[r2SCAN+D3(BJ)+SOC] Hf2Ge [#140], +3% uniaxial strain parallel to [110]: calculated band gap = 0.00 eV [measured: unstrained Hf2Ge (I4/mcm): band gap 0 eV (metallic, no gap)]
[DFT-PBEsol] Fe8Rh3Pd2Ni3 [Amm2]: formation energy = 0.01 eV per atom